Calculated properties

Within DFT (r2SCAN), ZrNiGe half-Heusler (biaxially strained by +3% in the (001) plane, cell otherwise fixed) is found to have a lowest zone-center optical phonon frequency (negative if imaginary) of 186.5 cm-1. Within PET-OMAD-S (machine-learned potential), Ba2ZrTiN4 (space group I-4) is found to have a G$_{Hill}$ of 22.15 GPa, a Hill Young's modulus E$_H$ of 61.05 GPa, an elastic stiffness coefficient c$_{11}$ of 173.9 GPa, an elastic stiffness coefficient c$_{12}$ of 66.41 GPa, an elastic stiffness coefficient c$_{13}$ of 76.10 GPa and an elastic stiffness coefficient c$_{33}$ of 72.33 GPa. V3Mo5 (space group P4/mmm) (-0.5% biaxial strain in the (001) plane) was studied in DFT-PBEsol (remark: without LO-TO splitting), where its top zone-centre optical mode equals 308 cm-1. La4PtIn3 (space group Pmm2) (on the lattice of La4NiIn3) was studied in DFT-PBEsol (remark: without LO-TO splitting), where its top zone-centre optical mode equals 159 cm-1. Within HSEsol, Nb$_4$N$_5$ (space group I4/m, #87) is found to have an average volume per atom of 11 Å³ per atom. When Nb4N5 (I4/m) is measured, the volume is 11.28 Å³/atom (diffraction). Within DFT-PBEsol, HgZn$_3$Se$_2$Te$_2$ (space group R3m, #160) (uniaxial strain ∥ [1$\bar{1}$00]: +1%) is found to have a strain energy of 0.392 meV per atom and a σ (uniaxial, tension positive) of 0.514 GPa. Within rSCAN, CaCu$_5$ (space group F$\bar{4}$3m, #216) (keeping the LaCu$_5$ lattice) is found to have a density of states within about 0.2 eV of the Fermi energy of 0.462 states/eV per atom. CdZn$_3$O$_4$ (space group P$\bar{4}$m2, #115) ([001] axis strained by +1%, remaining dimensions unchanged) was studied in DFT-PBEsol, where its strain energy equals 0.634 meV per atom and its σ (uniaxial, tension positive) equals 1.593 GPa. Within DFT-PBEsol, ZrMo2O8 (space group C2/c) (-0.75% uniaxial strain along [001]) is found to have a static dielectric constant ε$_0$ of 14. Within PET-OMAD-S (machine-learned potential), B$_5$Al$_3$P$_5$As$_3$ (space group P3m1, #156) is found to have a G$_{Hill}$ of 64.11 GPa, a Hill Young's modulus E$_H$ of 160.8 GPa, an elastic stiffness coefficient c$_{11}$ of 185.6 GPa, an elastic stiffness coefficient c$_{12}$ of 58.85 GPa, an elastic stiffness coefficient c$_{13}$ of 53.47 GPa and an elastic stiffness coefficient c$_{33}$ of 296.6 GPa. Fe$_6$InPb$_5$ (space group Imm2, #44) was studied in DFT (r2SCAN), where its average volume per atom equals 20 Å³ per atom. ScNaTe$_2$ (space group P$\bar{3}$m1, #164) was studied in DFT (LDA), where its conduction-band effective mass equals 0.67 m0.